Computed values

We ran DD-r2SCANH with spin-orbit coupling on double perovskite strontium magnesium tungstate [I4/m] and found that its calculated bandgap energy is 5.55 eV. As measured, it has a band gap of 3.6 eV (powder, diffuse reflectance).
We ran GW (G₀W₀@r2SCAN) on SrPb4Te5 [I4/mmm] (start: r²SCAN) and found that its calculated bandgap energy is 1.58 eV.
We ran r2SCAN+rVV10 on Rb2SiS3 [C2/m] and found that its calculated bandgap energy is 3.21 eV.
We ran HSE on Ag2FeSnS4 [I-42m] and found that its calculated bandgap energy is 1.82 eV.
When BaAg2TiSe4 [Ama2] is calculated with HSE, the calculated bandgap energy is 2.10 eV.
When Os2Al3 [I4/mmm] is calculated with r2SCAN+rVV10, the calculated bandgap energy is 0.00 eV.
When Mg3NF3 [Pm-3m] is calculated with r2SCAN+rVV10, the calculated bandgap energy is 4.46 eV.
We ran r²SCAN on CaNiAsH [P4/nmm] and found that its calculated bandgap energy is 0.00 eV.
When Cs2Li3GaO4 [Ibam] is calculated with GGA-PBE, the calculated bandgap energy is 3.70 eV.
When zinc arsenide (Zn3As2) [P42/nmc] is calculated with HSE06 with spin-orbit coupling, the calculated bandgap energy is 0.20 eV. Experimentally, Zn3As2 (α) has a band gap of 0.93 eV (298 K).
When Mg4Mn2TiO8 [I4/mmm] is calculated with HSE, the calculated bandgap energy is 3.18 eV.
We ran r2SCAN+rVV10 on CsCl-type rubidium chloride and found that its calculated bandgap energy is 5.85 eV. Experimentally, RbCl (NaCl structure, Fm-3m) has a band gap of 8.5 eV.